{"compound": "AlMgYSe₄", "space_group": "Imma, No. 74", "method": "r²SCAN+rVV10", "a-axis hole mass m_h,a [m_e]": 0.67, "m_h* along c [m_e]": 1.0, "hole mass along the b-axis [m_e]": 1.4}
{"compound": "C₁₄H₂₀O₄", "space_group": "P1̄, No. 2", "method": "r²SCAN+rVV10", "effective mass of holes at an angle of 4° to [11̄0] [m_e]": 6.5, "effective mass of holes at an angle of 4° to [110] [m_e]": 20}
{"compound": "Cu₆La₂CaBa₃O₁₃", "space_group": "Cm, No. 8", "method": "r²SCAN", "a-axis hole mass m_h,a [m_e]": 0.74, "hole mass along the b-axis [m_e]": 1.1, "effective mass of holes along c* [m_e]": 20}
{"compound": "C₈H₄N₂", "space_group": "Pmn2₁, No. 31", "method": "r²SCAN+rVV10", "hole mass along the b-axis [m_e]": 1.3, "a-axis hole mass m_h,a [m_e]": 10, "m_h* along c [m_e]": 13}
{"compound": "CrCs₂Se₂S", "space_group": "C2/c, No. 15", "method": "r²SCAN+rVV10", "effective mass of holes at an angle of 18° to [101̄] [m_e]": 1.1, "hole mass along the b-axis [m_e]": 7.6, "effective mass of holes at an angle of 16° to [101] [m_e]": 8.8}
{"compound": "SrBa₂Li₄P₄", "space_group": "Immm, No. 71", "method": "r²SCAN", "hole mass along the b-axis [m_e]": 0.30, "a-axis hole mass m_h,a [m_e]": 0.40, "m_h* along c [m_e]": 4.2}
{"compound": "MoW₁₁O₃₆", "space_group": "Pmmm, No. 47", "method": "r²SCAN", "a-axis hole mass m_h,a [m_e]": 1.2, "hole mass along the b-axis [m_e]": 4.9, "m_h* along c [m_e]": 5.1}
{"compound": "IrSbSe4", "space_group": "C2/m", "method": "r²SCAN+rVV10", "hole effective mass at 9° from the a* axis [m_e]": 0.22, "effective mass of holes at 9° to the c-axis [m_e]": 1.4, "hole mass along the b-axis [m_e]": 2.6}
{"compound": "ZnP₂ (zinc diphosphide)", "space_group": "Pna2₁, No. 33", "method": "r²SCAN", "a-axis hole mass m_h,a [m_e]": 0.38, "m_h* along c [m_e]": 0.63, "hole mass along the b-axis [m_e]": 0.71, "experiment": "ZnP2 (P21/c): hole mass 4.27 m_e (along a, exciton reflectivity and transmission spectra)"}
{"compound": "Cd3Se2S", "space_group": "Cc", "method": "r²SCAN+rVV10", "m_h* (3° from c*) [m_e]": 0.63, "hole effective mass at 3° from the a axis [m_e]": 0.92, "hole mass along the b-axis [m_e]": 0.97}
{"compound": "Lu₆Ba₄O₁₃", "space_group": "Iba2, No. 45", "method": "r²SCAN", "m_h* along c [m_e]": 0.71, "a-axis hole mass m_h,a [m_e]": 0.96}
{"compound": "Cu₃(PO₄)₂ (copper(II) orthophosphate)", "space_group": "P2₁/c, No. 14", "method": "r²SCAN", "m_h* (10° from c*) [m_e]": 1.8, "hole effective mass at 10° from the a axis [m_e]": 8.4}
{"compound": "In₅AgTe₈", "space_group": "P4̄2m, No. 111", "method": "r²SCAN+rVV10", "effective hole mass parallel to the ab plane [m_e]": 0.65, "m_h* along c [m_e]": 4.0}
{"compound": "CsAtF", "space_group": "I4/mmm, No. 139", "method": "r²SCAN+rVV10", "effective hole mass parallel to the ab plane [m_e]": 0.72}
{"compound": "UNa₂GeTe₄", "space_group": "P2/m, No. 10", "method": "r²SCAN+rVV10", "hole mass along the b-axis [m_e]": 0.33, "a-axis hole mass m_h,a [m_e]": 11, "effective mass of holes along c* [m_e]": 22}
{"compound": "Sr2SnS4", "space_group": "P21/c", "method": "r²SCAN+rVV10", "effective mass of holes at 6° to the c-axis [m_e]": 5.5, "hole mass along the b-axis [m_e]": 7.2, "hole effective mass at 6° from the a* axis [m_e]": 30}
{"compound": "C₂H₄LiN₅O₆", "space_group": "C2/c, No. 15", "method": "r²SCAN+rVV10", "m_h* (9° from c*) [m_e]": 6.1, "hole effective mass at 9° from the a axis [m_e]": 15, "hole mass along the b-axis [m_e]": 19}
{"compound": "LiBiI4", "space_group": "P2/m", "method": "r²SCAN+rVV10", "hole effective mass at 18° from the a axis [m_e]": 0.62, "m_h* (18° from c*) [m_e]": 0.92, "hole mass along the b-axis [m_e]": 2.3}
{"compound": "Mg3IO6", "space_group": "R-3", "method": "r²SCAN", "effective hole mass parallel to the ab plane [m_e]": 8.1, "m_h* along c [m_e]": 13}
{"compound": "FeBi₂₅O₃₉", "space_group": "R3, No. 146", "method": "r²SCAN+U", "effective hole mass parallel to the ab plane [m_e]": 6.3, "m_h* along c [m_e]": 7.5}
{"compound": "PuNp₂K₃Se₆", "space_group": "C2/m, No. 12", "method": "r²SCAN+rVV10", "a-axis hole mass m_h,a [m_e]": 0.77, "hole mass along the b-axis [m_e]": 2.9, "effective mass of holes along c* [m_e]": 35}
{"compound": "RbAu3S2", "space_group": "P-3m1", "method": "r²SCAN+rVV10", "effective hole mass parallel to the ab plane [m_e]": 0.39, "m_h* along c [m_e]": 1.2}
{"compound": "FrCmTe₄", "space_group": "P4/nbm, No. 125", "method": "r²SCAN+rVV10", "effective hole mass parallel to the ab plane [m_e]": 0.37}
{"compound": "Sn₂SrSe₃", "space_group": "P3̄m1, No. 164", "method": "r²SCAN+rVV10", "effective hole mass parallel to the ab plane [m_e]": 0.22, "m_h* along c [m_e]": 0.31}
{"compound": "PbRbAsO₄", "space_group": "P2₁/m, No. 11", "method": "r²SCAN", "hole mass along the b-axis [m_e]": 2.8, "a-axis hole mass m_h,a [m_e]": 3.8}
{"compound": "C₁₀H₁₃NO₄", "space_group": "P1̄, No. 2", "method": "r²SCAN+rVV10", "effective mass of holes at an angle of 2° to [11̄0] [m_e]": 7.3, "effective mass of holes at 14° to the c-axis [m_e]": 44}
{"compound": "S2Br2", "space_group": "Aea2", "method": "r²SCAN+rVV10", "a-axis hole mass m_h,a [m_e]": 0.81, "m_h* along c [m_e]": 1.1, "hole mass along the b-axis [m_e]": 17}
{"compound": "CsH₂F", "space_group": "Pmmn, No. 59", "method": "r²SCAN+rVV10", "hole mass along the b-axis [m_e]": 1.2, "a-axis hole mass m_h,a [m_e]": 1.4}
{"compound": "ZnMgPbF₆", "space_group": "P3̄1c, No. 163", "method": "r²SCAN", "effective hole mass parallel to the ab plane [m_e]": 1.5, "m_h* along c [m_e]": 1.1}
{"compound": "CoNiLa₂O₆", "space_group": "P2₁/c, No. 14", "method": "r²SCAN+U", "hole effective mass at 2° from the a axis [m_e]": 0.57, "hole mass along the b-axis [m_e]": 0.59, "m_h* (2° from c*) [m_e]": 1.2}
{"compound": "Rb₂FrBr₃", "space_group": "P3̄m1, No. 164", "method": "r²SCAN+rVV10", "effective hole mass parallel to the ab plane [m_e]": 3.9, "m_h* along c [m_e]": 4.2}
{"compound": "GaLa₃OS₅", "space_group": "Pnma, No. 62", "method": "r²SCAN", "m_h* along c [m_e]": 0.39, "a-axis hole mass m_h,a [m_e]": 1.6, "hole mass along the b-axis [m_e]": 1.8}